* gas-phase oxidative addition CoCp(CO) + SiH2Cl2 → CoH(SiHCl2)Cp(CO): PW6B95-D3(BJ)//ωB97X-D3(BJ) (remark: the same calculation in ωB97M-V missed its lab check on transition metals' reaction enthalpies) H(products) − H(reactants) at 298 K -82.7 kJ mol⁻¹
* isolated neutral Cl–Mo atom pair, lowest-energy state found, with respect to the isolated atoms: scalar-relativistic Hartree-Fock (remark: not checked against measurements) interaction potential at an internuclear distance of 0.25 Å 7769.0 eV, interaction potential at an internuclear distance of 0.3 Å 5117.6 eV, interaction potential at an internuclear distance of 0.35 Å 3573.0 eV, interaction potential at an internuclear distance of 0.4 Å 2517.9 eV, interaction potential at an internuclear distance of 0.45 Å 1791.8 eV, interaction potential at an internuclear distance of 0.5 Å 1313.3 eV
* LuPtAs in P63/mmc, r2SCAN structure: LAK + Boltzmann transport with a constant mean free path (remark: not checked against measurements) orbital MR (B ⊥ I, Bλ = 100 T nm, three-axis average) 0.58 %, orbital MR (B ⊥ I, Bλ = 1000 T nm, three-axis average) 21 %, longitudinal orbital MR ratio [ρ(B) − ρ(0)]/ρ(0) at Bℓ = 100 T nm, three-axis mean 0.20 %, longitudinal orbital MR ratio [ρ(B) − ρ(0)]/ρ(0) at Bℓ = 1000 T nm, three-axis mean 5.2 %
* La<sub>3</sub>TiBi<sub>5</sub> intermetallic in P6<sub>3</sub>/mcm, DFT-r2SCAN optimised crystal structure: r2SCAN+SOC + Boltzmann transport with a constant relaxation time (remark: the same calculation in r2SCAN missed its lab check on Hall coefficients for a constant mean free path; without dispersion, so weakly bound layers or chains may lie too far apart; the mean Hall coefficient's sign depends on the scattering that is assumed; so anisotropic that a polycrystal's value can lie far from the mean) ordinary low-field Hall coefficient R<sub>H</sub> for B ∥ a at 295 K (negative for electrons) 4.65 ×10⁻¹⁰ m³/C, weak-field ordinary Hall constant at 295 K for a c-axis field (positive if hole-like) 22.0 ×10⁻¹⁰ m³/C, directionally averaged low-field Hall coefficient R<sub>0</sub> at T = 295 K 10.4 ×10⁻¹⁰ m³/C
* Sc-doped wurtzite AlN with Sc on 41.7% of cation sites, (0001) film, +3% biaxial strain, one Al<sub>28</sub>Sc<sub>20</sub>N<sub>48</sub> SQS: r2SCAN+rVV10 density 3.421 g/cm³, effective polar phonon wavenumber perpendicular to c 582 1/cm, effective frequency of polar phonons polarized along c 383 1/cm
* palladium at the coincidence-lattice interface between the (001) faces of Mo and TiN, solute occupying an Mo site 1.8 Å from the interface plane, one per 0.79 nm², surface cells matched 8:9, rotated by 45°, TiN strained -0.7% and -0.7%: r2SCAN (remark: not checked against measurements; an idealized interface, with no sites tried inside the TiN) E<sub>seg</sub> relative to a substitutional site in bulk Mo (negative if bound) -2.66 eV
* hydroxylated (111) surface of bixbyite-type In<sub>2</sub>O<sub>3</sub> with a bridging OH coverage of 3.4 nm⁻², C atom (in C2H5S; bonded to 2 H, C and S) of reacted EtSH (split into C2H5S (on In) and H (on O)), θ = 0.56 nm⁻²: HSE06 ΔSCF on r2SCAN+rVV10 geometries (remark: its lab check passed, but had no case like this; other products may be lower) C 1s binding energy (referenced to the vacuum level of the adsorbate-free surface, calibrated to one measured line) 289.57 eV
* bare copper(111), methoxo(methyl)bis(methylcyclopentadienyl)hafnium adsorbed on a full inhibitor layer of acetic acid (bound by AcOH → C2H3O2* + ½ H2; 6.7 per nm²), 1.48 nm² supercell, gas pressure 10 Pa: transition-state theory on rev-vdW-DF2//r2SCAN+rVV10 (remark: not checked against measurements; with estimated vibrations) log10(equilibrium coverage) of the molecularly adsorbed species at 250 °C, as a fraction of sites and with reactions neglected -10.8
* (111) surface of iridium with 25% of its fcc hollows occupied by oxygen in a 2×2 superstructure, surface Ir atom (bonded to 9 Ir, and to Cl of the adsorbate; 1.2 Å below the adsorbate-free surface's top heavy atom) beside reacted SiMe3Cl (split into C3H9Si (on O) and Cl (on Ir)), θ = 0.98 nm⁻²: r2SCAN+rVV10 (remark: other products may be lower) minimum Ir–Ir bond length 2.71 Å, maximum Ir–Ir bond length 2.74 Å, Ir–Cl bond length to the adsorbate 2.31 Å
* heavily Sn-doped GaN (P6₃mc) at a doping level of 9.2×10²⁰ cm⁻³ (2.08% of Ga replaced), periodic neutral impurities, r2SCAN lattice of the undoped host, spin-orbit coupling neglected: TASK on r2SCAN geometries (remark: the same calculation in HSE06 missed its lab check) Moss–Burstein shift from rigid-band filling of the pure host to the same electron concentration 1.313 eV, rigid-band conductivity effective mass of the pure host at the same free-electron density 0.406 m₀, bare plasma frequency ω<sub>p</sub> of the pristine host under rigid-band n-type doping to the same carrier density 1.76 eV
* the gas-phase dissociation CoCp(C2H4)2⁺ → Co(C2H4)2 + Cp⁺: ωB97M-V//ωB97X-D3(BJ) (remark: not checked against measurements; the double hybrid and the other functionals disagree; spin-contaminated) ΔE<sub>diss</sub>(0 K) 4.77 eV
* TiH* → Ti* + H* on the N,Ti-terminated (100) face of TiN: harmonic transition-state theory on RPBE//rev-vdW-DF2 log10 of the forward rate constant in s⁻¹ at 200 °C 0.8, log10 of the forward rate constant in s⁻¹ at 300 °C 2.9, log10 of the forward rate constant in s⁻¹ at 400 °C 4.3, log10 of the backward rate constant in site⁻¹ s⁻¹ at 300 °C and unit coverages 11.2
* amorphous Si3N4 with 4.3 F and 4.3 NH per nm², reaction MoCl5 → MoCl4* + Cl* (opening one of the surface's Si-N bonds), 1.16 nm² cell: rev-vdW-DF2//r2SCAN+rVV10 (remark: not checked against measurements; its edge-sharing tetrahedra may be unusually reactive; one patch of a glass that a learned potential made; the slab has a lower form) energy change of reaction from isolated reactants to adsorbed products -0.71 eV
* amorphous SiO<sub>2</sub> with 1.4 free OH groups per square nanometre, top Si atom (originally bonded to 4 O) carrying 3 acac (the surface has 3 H on its O atoms), 1.45 nm^2 surface supercell: r2SCAN+rVV10 (remark: another bridge of the slab opens too; crowded by its periodic images; one patch of a glass that a learned potential made; the site is in a strained three-membered ring; the surface is metastable, as it has a lower form) net Bader charge on the Si atom 3.37 e, net Bader charge of all ligands -2.44 e, outward shift of the Si atom 2.31 Å, bond length from the Si atom to its nearest bonded surface atom 1.67 Å, no. of Si-surface bonds left 1
* amorphous In-Ga oxide (In:Ga = 1:2), O atom (bonded to 1 In and 2 Ga; 3.06 Å from the defect) at an O vacancy (charge +2; the missing O was bonded to 1 In and 2 Ga; nearest metals Ga at 2.1 Å, In at 2.1 Å, Ga at 2.2 Å, Ga at 2.6 Å and Ga at 3.4 Å): r2SCAN (remark: such values missed their lab check; a learned potential made the glass; includes a lasting rearrangement of the glass) electric quadrupole coupling constant C_Q of the O-17 nucleus 4.96 MHz, electric field gradient asymmetry parameter 0.59
* reaction cyclo[C(C)CCHCHCH]* → cyclo[CCCHCHCH]* + C* on Al/Ni-terminated NiAl(110): harmonic transition-state theory on RPBE//rev-vdW-DF2 log10 of the forward rate constant in s⁻¹ at 200 °C 4.5, log10 of the forward rate constant in s⁻¹ at 300 °C 6.0, log10 of the forward rate constant in s⁻¹ at 400 °C 7.1, log10 of the backward rate constant in site⁻¹ s⁻¹ at 300 °C and unit coverages 6.3
* gaseous Mo(NtBu)2Et2: PBE0-D3(BJ) d(Mo-N), centre to ligand 1.729 Å, d(Mo-C), centre to ligand 2.124 Å, IAO partial charge of the central Mo atom 1.29 e, net Bader charge on the Mo center 2.07 e
* amorphous In-Ga-Zn-O (In:Ga:Zn = 4:1:1), O atom (bonded to 4 In; 2.67 Å from the defect) at an O vacancy (charge +2; the missing O was bonded to 3 In and 1 Ga; nearest metals Ga at 2.1 Å, In at 2.5 Å, In at 2.5 Å, In at 2.6 Å and Zn at 2.8 Å): HSE06 on r2SCAN geometries (remark: such values missed their lab check; a learned potential made the glass) electric quadrupole coupling constant C_Q of the O-17 nucleus 2.31 MHz
* LiRhAl2 in Fm-3m: r2SCAN lattice constant a 5.995 Å; vs expt.: a = 5.977 Å (diffraction)
* 4H-carborundum, H–Ga complex (H<sub>i</sub>–Ga<sub>Si</sub>), 4H structure, charge state 0, defect point group C1: PBEsol at r2SCAN's lattice d(H–C) at the defect 1.122 Å
* bare rutile TiO2(110), ordered monolayer of the thiol C8H18S (R-SH → RS* + H*, R = octyl, H* on a surface anion): optB88-vdW on rev-vdW-DF2 geometries (remark: not checked against measurements; sensitive to the slab's thickness; a small difference, which magnifies errors; at one density or more, not every molecule is bonded to the surface; at one density or more, protons moved, so the layer isn't quite the equation's product) reaction energy per additional molecule as coverage goes from 3.49 to 5.23 nm⁻² (negative if favourable) -1.1 eV
* the aqueous oxidation of the Ge-H bond of GeH(SiH3)(OH)-H (a cluster model of SiGe) by peracetic acid, 3 further explicit waters, etchant at 1 mol/L, one-step oxidation: ωB97M-V/C-PCM//B3LYP-D4 (remark: this method missed its lab check; B3LYP-D4 and ωB97M-V disagree, so the saddle may be misplaced; probably too high, as this functional overestimates saddles with a long O-O bond; ωB97M-V's barriers for Ge and SiGe are far above those from measured etch rates) Gibbs energy of activation at 25 °C taken as the largest increase from the reactants or any preceding minimum 128.3 kJ mol⁻¹, log₁₀(k<sub>TST</sub>/s⁻¹) per bond (25 °C, [etchant] = 1 M) -9.7
* [Ir(OH)(H<sub>2</sub>O)<sub>5</sub>]2+ = [Ir(OH)<sub>2</sub>(H<sub>2</sub>O)<sub>4</sub>]+ + H+ (aqueous): DLPNO-CCSD(T)/CBS//B3LYP-D4 plus ωB97M-V/SMD solvation with no outer waters and a literature proton hydration energy (remark: the same calculation in ωB97M-V/SMD missed its lab check; the method's mean absolute error on like measurements is 4.4 log units) pKa (25 °C) 1.7
* CH3CH2CH2CH3 adsorbed on Ru(10-15): r2SCAN+rVV10//rev-vdW-DF2 (remark: the same calculation in rev-vdW-DF2 missed its lab check on binding energies) G<sub>ads</sub> (harmonic), 10 Pa, 200 °C 0.08 eV, G<sub>ads</sub> (harmonic), 10 Pa, 300 °C 0.32 eV, G<sub>ads</sub> (harmonic), 10 Pa, 400 °C 0.56 eV